Calculated properties

PBEsol+DMFT run on Ni2Co (0001) surface (P-3m1), t_film = 6.0 Å finished: largest local d moment surviving at long times in the paramagnet = 1.116 μ_B, max. d-shell μ_inst = 1.699 μ_B, quasiparticle mass renormalisation = 2.897
r2SCANh run on cubic NiRbF3 (Pm-3m), v_F^{0}, calculated in a cell of 30 atoms finished: computed largest gap near EF = 1.158 eV, net μ_spin per cell = 1 μ_B, maximum spin magnetic moment on a single atom = 1.773 μ_B
MACE-MPA-0 (machine-learned potential) run on CuSbTe (Pnma), Fe_Cu, substituted fraction x = 1/8 finished: substitutional energy = 0.93 eV
HSE06 run on Al5Ba5P (P-6m2), v_Ba^{0} (9-fold site), calculated in a cell of 44 atoms finished: DOS within ~0.4 eV of EF = 0.235 states/eV per atom
r2SCAN run on InAgIrMg (F-43m), Ag_Ir^{0}, calculated in a cell of 32 atoms finished: average outward breathing displacement of the defect's nearest neighbours = 0.067 Å, maximum displacement of a host atom from its unrelaxed position = 0.077 Å
r2SCAN run on GdFeO3-type TiLaO3, Ru_Ti, substituted fraction x = 1/8 finished: spin polarisation in the vicinity of the Fermi level = 79.97 %
AM05 run on Ni2Co2Ru (100) surface (C2/m), t_film = 3.6 Å finished: net magnetization = 0.97 μ_B/atom
r2SCAN run on AgTi2 (I4/mmm), W_Ag, substituted fraction x = 1/9 finished: substitutional energy = 0.94 eV
r2SCAN run on HfTa6Mo2 (C2/m), (100) surface, 9.8 Å film finished: nearest-neighbor distance averaged over all atoms = 2.717 Å, film thickness measured between the outermost atomic centers = 8.278 Å, shortest interatomic distance = 2.555 Å
r2SCAN run on Li2K2SSe (P4mm), As_S, substituted fraction x = 1/4 finished: computed largest gap near EF = 2.047 eV, computed energy of the lowest unoccupied state relative to the highest occupied state = 0.302 eV
PET-MAD-S 1.6 (machine-learned potential) run on Zn6Sc4SiGe (Fmm2) finished: average volume per atom = 17.0 Å3/atom
r2SCAN run on Sn2NiAuBa, (100) slab, ~9 Å thick, indexed on the ordered crystal's axes, outermost Sn replaced by In finished: DOS within ~0.2 eV of EF = 0.575 states/eV per atom
HISS run on Cu2GeS2Se (Imm2), (010) surface, 16.8 Å film (remark: doubtful: it includes the strain energy of another functional's geometry) finished: surface formation energy = 0.34 J m⁻²
HSE06 run on Al3In2PdY3 (P31m), H_i^{0}, 27-atom supercell, referenced to the pure elements (remark: doubtful: it includes the strain energy of another functional's geometry) finished: ΔEf = 0.07 eV
LDA run on Sc2Sr2BaO6 (I4/mmm), Bi_Sr, substituted fraction x = 1/6 (remark: doubtful) finished: net μ_spin per cell = 0.124 μ_B, maximum spin magnetic moment on a single atom = 0.012 μ_B
WC run on Hf4TiN4 (I4/m), (001) surface, 9.0 Å film (remark: doubtful: it includes the strain energy of another functional's geometry) finished: surface formation energy = 1.83 J m⁻²
LDA run on IrBa2O4 (I4/mmm) finished: computed band gap Eg = 0.00 eV; vs experiment: IrBa2O4 (I4/mmm): band gap 0.11 eV (film, 295 K, optical absorption edge)
r2SCAN run on Ga2ZnAuSc4 (R-3m), Sc_Au^{0}, calculated in a cell of 32 atoms finished: average outward breathing displacement of the defect's nearest neighbours = 0.127 Å, maximum displacement of a host atom from its unrelaxed position = 0.208 Å
r2SCAN run on Sr2Au4InSi3 (P-4m2), Pt substituting for Au (site 1 of 3), 25% Pt finished: unit-cell parameter a = 4.394 Å, cell parameter along the c axis = 10.70 Å, average distance from the dopant site to its 4 nearest neighbors = 2.516 Å, relative variation of the volume per atom = -1.810 %
vdW-DF2 run on CuAuSi2 (P2/m) finished: DOS within ~0.4 eV of EF = 0.153 states/eV per atom
MACE-MPA-0 (machine-learned potential) run on BiIn2Ni6Sb (P-6m2), C_i^{0}, 30-atom supercell, referenced to the pure elements finished: ΔEf = 0.67 eV
r2SCAN+rVV10 run on SnPb3O6 (R-3) finished: directional harmonic mean hole mass ⟨1/mh*⟩⁻¹ = 1.302 mₑ
HSE06 run on HgCsBrI2 (010) surface (P2_1/m), t_film = 10.1 Å finished: computed band gap Eg = 3.26 eV
r2SCAN run on beta-MoMgO4, W_Mo (site 2 of 2), substituted fraction x = 1/4 finished: computed largest gap near EF = 4.156 eV, computed energy of the lowest unoccupied state relative to the highest occupied state = 4.156 eV; vs experiment: MoMgO4 (C2/m): optical gap 4.97 eV (the energy at which the edge's Urbach tails converge, from 100 to 500 K, by optical absorption, on a single crystal)
PBEsol run on WRbCl6 (11-20) surface (R-3m), t_film = 4.7 Å finished: electron work function = 5.05 eV
HSE06 run on ZnHgMg2S4 (11-20) surface (P3m1), t_film = 8.0 Å finished: nearest-neighbor distance averaged over all atoms = 2.370 Å, film thickness measured between the outermost atomic centers = 6.828 Å, shortest interatomic distance = 2.251 Å
HSE06 run on Au5Ag, (10-10) film, about 9 Å thick ({11-20} on the underlying hexagonal axes), with Mg for the outermost Au finished: electron work function = 3.25 eV
HSE06 run on PdTa (110) surface (P4/nmm), t_film = 11.6 Å finished: DOS within ~0.2 eV of EF = 0.551 states/eV per atom
HSE06 run on Sn2Ge4SeTe5 (Pm), v_Te^{0} (site 3 of 5), 24-atom supercell, referenced to the pure elements (remark: doubtful: it includes the strain energy of another functional's geometry) finished: ΔEf = 1.30 eV
MACE-MPA-0 (machine-learned potential) run on Ti3Co2Al (P4/mmm) finished: formation energy = -0.39 eV atom⁻¹
LDA run on SnGa2In (100) surface (P4/nmm), t_film = 9.8 Å (remark: doubtful: it includes the strain energy of another functional's geometry) finished: surface formation energy = 0.51 J m⁻²
PBEsol run on FePdP (P4/nmm) finished: DOS within ~0.2 eV of EF = 0.979 states/eV per atom, G_VRH = 61.33 GPa, aggregate Young's modulus Y (VRH) = 167.5 GPa, elastic constant C11 = 290.7 GPa, elastic constant C12 = 131.0 GPa, elastic constant C13 = 173.3 GPa